[PET-MAD-S 1.6 (machine-learned potential)] intermetallic InY6Li [P-6m2]: shear modulus (Hill average) = 18.83 GPa, Young's modulus (Hill average) = 48.57 GPa, elastic constant C11 = 67.56 GPa, elastic constant C12 = 29.18 GPa, elastic constant C13 = 19.60 GPa, elastic constant C33 = 74.18 GPa
[DFT (PBEsol)] Ba2CaZr3O9 [Cmmm], on the lattice of Ba2CaTi3O9: calculated band gap = 3.29 eV
[DFT (PBEsol)] magnesium indium gallium oxide Mg2InGa3O8 [R-3m], -1.6% biaxial strain in the (0001) plane: volume = 10.8 Å³/atom
[rVV10] tin oxide SnO [Pmn21], +2.4% biaxial strain in the (010) plane, other dimensions held: mean distance to the nearest neighbour = 2.158 Å, shortest distance from O to its first shell of neighbours = 2.158 Å, longest distance from O to its first shell of neighbours = 2.197 Å
[PBE+U] tantalum vanadium rhenium oxide Ta3V4ReO20 [Pm]: energy of formation = -2.70 eV/atom
[MACE-MPA-0 (machine-learned potential)] Al4PAs2Sb [Pmm2]: shear modulus (Hill average) = 34.19 GPa, Young's modulus (Hill average) = 89.25 GPa, Poisson's ratio (Hill average) = 0.305, Vickers hardness (empirical estimate) = 5.163 GPa, longitudinal speed of sound in a polycrystal = 5.860 km/s, transverse speed of sound in a polycrystal = 3.103 km/s
[HSE03] SbInNi2O6 [R3], +3% biaxial strain in the (0001) plane, other dimensions held: calculated smallest direct gap = 2.288 eV, largest spin moment on one atom = 1.704 μB; vs expt.: unstrained SbInNi2O6 (trigonal corundum-related Ni3TeO6 type, R3): ordered moment = 1.89 μB (for Ni, 1.7 K, neutron powder diffraction)
[DFT-LDA] GeO [Cmc21]: hole mass (harmonic mean over directions) = 1.021 m_e
[DFT (PBEsol)] NbP [I41md]: volume = 15.5 Å³/atom
[BLYP] NiCu5Al2 [R-3m]: energy of formation = -0.18 eV/atom
[PBEsol+U] Ca2TiMnO6 [Fm-3m], on the lattice of Sr2TiMnO6 (remark: doubtful): hole mass (harmonic mean over directions) = 1.122 m_e
[DFT (PBEsol)] indium vanadium oxide InVO4 [Cmmm], on the lattice of FeVO4: calculated smallest direct gap = 0.924 eV
[DFT (PBEsol)] RbGa3C5 [Amm2]: energy of formation = 0.77 eV/atom
[DFT (PBE)] intermetallic LiAg2Al [P4/mmm], +1% biaxial strain in the (001) plane: volume = 16.2 Å³/atom; vs expt.: unstrained LiAg2Al (Fm-3m): volume = 15.74 Å³/atom (diffraction)
[HSE03] layered perovskite Ta2SrLi2O7 [I4/mmm], +2.4% biaxial strain in the (001) plane, other dimensions held: calculated band gap = 3.31 eV; vs expt.: unstrained Ta2SrLi2O7 (I4/mmm): band gap = 3.9 eV (powder, diffuse reflectance)
[PBE0@PBE] MoSeTe [P-3m1], +1.2% biaxial strain in the (0001) plane: calculated smallest direct gap = 2.315 eV